Computed values

We ran r²SCAN on tetragonal YC$_{2}$ (I4/mmm) and found that its energy of formation is -0.35 eV/atom. In experiments on YC2 (I4/mmm), the formation enthalpy is -98.01 kJ/mol (High-temperature mass spectrometry of De Maria et al.).
When CuLiGe$_{2}$Te$_{3}$ (R3m) is calculated with GGA-PBE, the energy of formation is -0.22 eV/atom.